Formula; Symmetry; System; Theory; Remark; Result; experiment
trigonal SrCa₃Cu₄; P3m1, No. 156; silver substituting for copper (site 2 of 4), substituted fraction x = 1/16; r2SCAN meta-GGA; -; "lattice parameter a 4.192 Å; lattice constant c 14.78 Å; mean distance between the dopant and its 3 nearest neighbours 2.535 Å; volumetric strain based on volume per atom 1.212 %"; -
tetragonal ScZr₂Al; P4/mmm, No. 123; hafnium substituting for zirconium, Hf doping level: 12.5%; r2SCAN meta-GGA; -; "lattice parameter a 4.371 Å; lattice constant c 4.379 Å; mean distance between the dopant and its 12 nearest neighbours 3.086 Å; volumetric strain based on volume per atom -0.330 %"; -
hexagonal gallium(II) sulfide; -; -; r2SCAN+D3(BJ); -; "lattice parameter a 3.579 Å; lattice constant c 15.51 Å"; a = 3.587 Å (GaS type)
Hg2Zn4SeTe5; Cm; -; r2SCAN meta-GGA; -; "lattice parameter a 14.52 Å; b lattice parameter 4.378 Å; lattice constant c 12.43 Å"; -
RuPtNi2Si8; P-1; -; r2SCAN meta-GGA; -; "lattice parameter a 3.900 Å; b lattice parameter 6.789 Å; lattice constant c 6.819 Å"; -
triclinic Ba₅Mg₄Au₄; P1̄, No. 2; -; DFT (PBEsol); -; "lattice parameter a 4.706 Å; b lattice parameter 9.319 Å; lattice constant c 9.320 Å"; -
MnSb2Te4; P-1; Cu substituting for Mn (site 2 of 2), 1 in 4; DFT (PBEsol); not the ground state; "lattice parameter a 4.199 Å; b lattice parameter 7.172 Å; lattice constant c 14.24 Å; mean distance between the dopant and its 6 nearest neighbours 2.780 Å; volumetric strain based on volume per atom -1.746 %"; -
monoclinic In₃GaAs₃Sb; Pm, No. 6; hafnium substituting for indium (next to 2 As and 2 Sb), substituted fraction x = 1/12; r2SCAN meta-GGA; -; "lattice parameter a 7.515 Å; b lattice parameter 4.308 Å; lattice constant c 7.548 Å; mean distance between the dopant and its 4 nearest neighbours 2.678 Å; volumetric strain based on volume per atom 0.450 %"; -
monoclinic Ag₅Zn₂Ga₄; C2/m, No. 12; -; r2SCAN meta-GGA; -; "lattice parameter a 18.49 Å; b lattice parameter 3.086 Å; lattice constant c 6.513 Å; volumetric mass density 8.508 g/cm³; avg. NN distance rNN 2.684 Å; β (conventional cell) 94.39 °"; -
cubic NiBi₂; Pa3̄, No. 205; antimony substituting for bismuth, substituted fraction x = 1/16; r2SCAN meta-GGA; -; "lattice parameter a 6.520 Å; mean distance between the dopant and its 3 nearest neighbours 2.606 Å; volumetric strain based on volume per atom -0.768 %"; -
MgRu2B2; P4/mbm; Cu substituting for Ru, 1 in 12; r2SCAN meta-GGA; -; "lattice parameter a 6.077 Å; lattice constant c 2.870 Å; mean distance between the dopant and its 6 nearest neighbours 2.375 Å; volumetric strain based on volume per atom 0.073 %"; -
trigonal HgZn₂S₂Te; P3m1, No. 156; phosphorus substituting for sulfur (next to 1 Hg and 3 Zn), substituted fraction x = 1/8; r2SCAN meta-GGA; -; "lattice parameter a 4.065 Å; lattice constant c 10.26 Å; mean distance between the dopant and its 4 nearest neighbours 2.364 Å; volumetric strain based on volume per atom -0.664 %"; -
orthorhombic Co₂CuAl₂; Fmmm, No. 69; -; DFT (PBEsol); -; "lattice parameter a 3.994 Å; b lattice parameter 3.997 Å; lattice constant c 14.82 Å; volumetric mass density 6.606 g/cm³; avg. NN distance rNN 2.462 Å; average nearest-neighbor distance around Cu (CN = 14) 2.705 Å"; -
BaHOBr; Pnma; -; HSE06 hybrid DFT; -; "lattice parameter a 7.605 Å; b lattice parameter 4.384 Å; lattice constant c 10.77 Å"; a = 7.596, b = 4.388, c = 10.302 Å (295 K, neutron powder diffraction, on the paper's own axes)
tetragonal CoPdSi; P4/nmm, No. 129; -; r2SCAN meta-GGA; -; "lattice parameter a 3.546 Å; lattice constant c 5.979 Å"; -
La2Pd3CuAl4; P-4m2; -; r2SCAN meta-GGA; -; "lattice parameter a 4.402 Å; lattice constant c 10.08 Å"; -